Computed values

According to r2SCAN, Na2LaTlI6 [R3] (at 1 GPa) has a lattice constant a of 8.017 Å, a lattice constant c of 21.97 Å, a density of 4.688 g/cm³, a mean distance to the nearest neighbour of 3.150 Å, a shortest distance from Na to its first shell of neighbours of 3.120 Å and a longest distance from Na to its first shell of neighbours of 3.216 Å.
According to vdW-DF, In3GaAlP5 [R3m, no. 160] (keeping the In3GaAlAs5 lattice) has a calculated smallest direct gap of 0.410 eV.
According to HSE06+D3(BJ), NbWSSe3 [P3m1, no. 156] (remark: without LO-TO splitting) has a top optical phonon of 410 cm-1.
At the PBEsol level, Sn2Pb3S2Te3 [Cm, no. 8] (remark: without LO-TO splitting) shows a top optical phonon of 203 cm-1.
At the PBEsol level, RbKS [F-43m, no. 216] shows a mean electron mass of 0.35 m_e.
According to PET-OMAD-S (machine-learned potential), CaMoS4 [I41/a, no. 88] has an elastic constant C44 of 16.39 GPa, a Poisson's ratio (Hill average) of 0.343, a longitudinal speed of sound in a polycrystal of 4.391 km/s, a transverse speed of sound in a polycrystal of 2.147 km/s and an elastic Debye temperature of 253.0 K.
According to r2SCAN+D3(BJ), CsNaLiSb [R3m] has a calculated smallest direct gap of 0.574 eV.
At the TM level, CaFe2Al3 [P4/mmm, no. 123] shows an energy of formation of -0.2 eV/atom.
According to HSE06, V2Ir3Ga [P4/mmm, no. 123] has a density of states within about 0.2 eV of the Fermi level of 0.593 states/eV per atom.
According to PBEsol+D3(BJ), β-CuI [P-3m1, no. 164] has a calculated smallest direct gap of 1.538 eV. Experimentally, CuI (F-43m) has a band gap of 3.1 eV (approximate value).
According to PET-OMat-S+D3(BJ) (machine-learned potential), SiTeS [Ima2, no. 46] has an energy of formation of -0.3 eV/atom.
According to MACE-MPA-0 (machine-learned potential), CaPtPb2O6 [Cmmm] (+4.5% uniaxial strain along [100], other dimensions held) has a lowest optical phonon at the zone centre (negative if imaginary) of 51.37 cm⁻¹.
According to vdW-DF-C09, CdSiS3 [R-3] has an energy of formation of -0.7 eV/atom.
At the r2SCAN level, Ru2Cu2Zn3Cd [Fmmm, no. 69] (ε_biax = -1% in the (001) plane) shows a density of states within about 0.2 eV of the Fermi level of 0.364 states/eV per atom, an energy relative to the unstrained cell of 2.385 meV/atom and a mean in-plane stress, positive in tension of -2.923 GPa.
According to r2SCAN, Mg2HfZrN4 [P2/m, no. 10] (ε_biax = +2.4% in the (010) plane) has an energy relative to the unstrained cell of 17.33 meV/atom and a mean in-plane stress, positive in tension of 10.08 GPa.
At the MACE-MPA-0+D3(BJ) (machine-learned potential) level, rhombohedral Sb2Te3 [R-3m] (+2.4% shear strain between [1-100] and [11-20]) shows an energy relative to the unstrained cell of 1.265 meV/atom and a shear stress of 0.537 GPa.
At the PBE0 level, Li2O [P-3m1] shows a calculated band gap of 4.3 eV. As measured, Li2O (Fm-3m) has a band gap of 8.0 eV.
At the r2SCAN level, Cs2GeCl5Br [I4mm] shows a lowest optical phonon at the zone centre (negative if imaginary) of 48.90 cm⁻¹, a mean electronic relative permittivity of 2.841 and a long-wavelength refractive index (mean over directions) of 1.686.
According to HSE06, SrZnTeO5 [C2/c, no. 15] has a calculated band gap of 3.7 eV.
According to HSE06, In3Al2As5 [R3m, no. 160] (keeping the In3Al2P5 lattice) has a calculated band gap of 1.4 eV.
According to HSE06, Ga2NP [R3m, no. 160] has an energy of formation of -0.2 eV/atom.
At the LDA level, ScAu2Ga4 [R-3m, no. 166] shows a density of states within about 0.2 eV of the Fermi level of 0.300 states/eV per atom.
According to r2SCAN+SOC, TiV2TaC4 [R3m, no. 160] has a density of states within about 0.2 eV of the Fermi level of 0.420 states/eV per atom.
At the MEAM (force field) level, L12 CrNi3 (uniaxial [001] strain of -2%) shows a lowest optical phonon at the zone centre (negative if imaginary) of 182.6 cm⁻¹.
According to rVV10, Nb4Se5STe2 [P1] has a volume of 24 Å³/atom.
At the rev-vdW-DF2 level, NaLaIn2Cl6 [R3, no. 146] shows a volume of 31 Å³/atom.
At the PET-OMat-S (machine-learned potential) level, Cu2ScAlS4 [I-42m, no. 121] shows a lowest optical phonon at the zone centre (negative if imaginary) of 66.95 cm⁻¹.
At the PBEsol level, NiAu2In [P4/mmm] shows a volume of 16 Å³/atom.
According to rev-vdW-DF2, SrMg3Cd2 [P6/mmm, no. 191] has an energy of formation of -0.2 eV/atom.
According to PBEsol, NaBaTi2O6 [P4/mmm, no. 123] has a volume of 12 Å³/atom.
At the r2SCAN+D3(BJ)-ATM level, NaAg3ZrSe4 [P-43m] shows a mean electron mass of 0.30 m_e.
According to PBEsol, TiSi3C4 [P3m1, no. 156] has a static permittivity of 15.